Computed values

We ran N12 on rocksalt PbTe in Fm-3m, cubic (+0.75% uniaxial strain along [110]) and found that its cell volume per atom is 34.2 Å^3/atom. Measurements on unstrained PbTe (Fm-3m) find a volume of 33.90 Å³/atom (diffraction).
We ran PBEsol on tetragonal Ba2Sr2P2O in I4/mmm, tetragonal (+1% biaxial strain in the (001) plane) and found that its cell volume per atom is 27.9 Å^3/atom.
When tetragonal FeCoNi in I4mm, tetragonal is calculated with MACE-MPA-0 (machine-learned potential), the cell volume per atom is 11.3 Å^3/atom.
When orthorhombic RuC2 in Immm, orthorhombic is calculated with r²SCAN+rVV10, the cell volume per atom is 9.2 Å^3/atom.
We ran PBEsol on tetragonal MgCd4Te5 in I-4, tetragonal and found that its cell volume per atom is 34.0 Å^3/atom.
When MoNi2 in P6/mmm is calculated with rMS-RPBEl, the cell volume per atom is 12.0 Å^3/atom.
When tetragonal LiCd2GaTe4 in I-42m, tetragonal (at 1.5 GPa) is calculated with HSE06, the cell volume per atom is 31.4 Å^3/atom.
We ran r2SCAN on Sn2GeSTe2 in P3m1 and found that its cell volume per atom is 28.8 Å^3/atom.
When Mn2Pb3Se2Te3 in R3m is calculated with r2SCAN (remark: not the ground state), the cell volume per atom is 28.6 Å^3/atom.
We ran HSE06 on rhombohedral Ta2W5 in R-3m, rhombohedral and found that its cell volume per atom is 16.3 Å^3/atom.
When GdGa3O6 in R3 (-1.2% uniaxial strain along [0001]) is calculated with PET-OMat-S (machine-learned potential), the cell volume per atom is 11.1 Å^3/atom.
When monoclinic InGa2AlN2Sb2 in Pm, monoclinic is calculated with r2SCAN, the cell volume per atom is 20.1 Å^3/atom.